First-principles data

KNO3 (space group Pccn, #56)
functional: DFT (PBE)
magnetic moment: 0.00 Bohr magnetons per atom

BaK2O4 (space group Ibam, #72)
functional: DFT (r2SCAN)
magnetic moment: 0.00 Bohr magnetons per atom

Br2Mn (space group Pnnm, #58)
functional: r2SCAN+U+rVV10
magnetic moment: 0.00 Bohr magnetons per atom

PrAlO3 (space group R-3c)
functional: hybrid DFT (HSE06)
V/N: 10.7 A^3/atom
measured: volume 10.78 Å³/atom (diffraction)

SnGeS2 (space group R3m)
functional: optB86b-vdW
E_form: -0.39 eV/atom

Ni3Rb2S4 (space group Fmmm, #69)
functional: evGW0
calculated band gap: 1.81 eV

O4TaTl3 (space group Imm2, #44)
functional: hybrid DFT (HSE06)
E_form: -1.63 eV/atom

HMnNiO3 (space group Cmc2_1, #36)
functional: r2SCAN+U
E_form: -1.55 eV/atom